First-principles data

At the r²SCAN+rVV10 level, monoclinic Sr₂HgSbO₆ in C2/m shows an incompressibility of 108 GPa. At the HSE06 with spin-orbit coupling where it matters, at 300 K level, orthorhombic CsSmHgTe₃ in Cmcm (remark: without spin-orbit coupling) shows a HSE06 hole DOS mass of 0.63 m_0 and a m*_DOS,e (HSE06) of 0.31 m_0. According to phonons at Γ and the response to a field (r²SCAN+rVV10), BaCu2SnTe2Se2 in P3121 (temperature: 600, bands: hse06, carriers: electrons, doping: 19) has an ε_static as supplied to AMSET of 14.4 and an effective polar optical phonon energy of 16 meV. At the r2SCAN level, trigonal Ga₂BiSb₂ in P3m1 (without spin polarization) shows a ΔH_f of -0.14 eV atom⁻¹. According to r2SCAN, the (011) surface of ScPdZn in Cmcm has a vacuum work function of 3.63 eV. At the r2SCAN level, cubic LiVRuGe in F4̄3m shows a ΔH_f of -0.42 eV atom⁻¹. At the r2SCAN level, trigonal Ti₆Ge₂N₉ in P3̄m1 shows a net magnetization of 0.00 μB per atom. According to r2SCAN, MnCo3 in Cmcm has a net magnetization of 2.27 μB per atom. When Co0.75Mn0.25 (alloy, Fm-3m) is measured, the saturation moment per atom is 0.5 μB (magnetisation). According to r2SCAN, Nb2ON2F in I4/mmm has a polarised reflectance contrast ΔR at 633 nm of 10 points, a ⟨ε_2^inter⟩ (λ = 800–2500 nm) of 3.1, an average C_abs/V of a small sphere in water (λ = 700–1350 nm) of 20.9 μm² per μm³ and an average C_abs/V of a small sphere in water (λ = 400–700 nm) of 11.0 μm² per μm³. At the Boltzmann equation in the hybrid HSE06, with O's mass set to 4 level, tetragonal rutile stannic oxide (temperature: 300, mass of: O, mass: 4.0) shows a coherence fraction κ_C/κ_L at room temperature (HSE06 phonon BTE, one element's mass changed) of 0.10 %, a HSE06-BTE ratio of four-phonon to total scattering for heat-conducting modes at room temperature, with the mass of one atomic species altered of 2.3 %, a phonon mean free path at 50% cumulative lattice thermal conductivity at room temperature (BTE, HSE06, one element's mass changed) of 124.8 nm, a lattice thermal conductivity along the a axis at room temperature from the Boltzmann transport equation using HSE06, with the mass of one element altered of 78.36 W/(m K), a b-axis lattice thermal conductivity κ_lat at room temperature with mass substitution on one element (HSE06, phonon BTE) of 78.36 W/(m K) and a κ_ph parallel to c at room temperature from the Peierls–Boltzmann equation at the HSE06 level, with one element assigned a different mass of 111.37 W/(m K). At the HSE06 level, orthorhombic Ti₂PoO₆ in Pbcn (remark: without LO-TO splitting) shows a highest phonon wavenumber at q = 0 (without LO–TO splitting) of 871 cm^-1. At the r2SCAN level, the (0001) surface of Zr5C4O in R-3m shows a vacuum work function of 4.02 eV.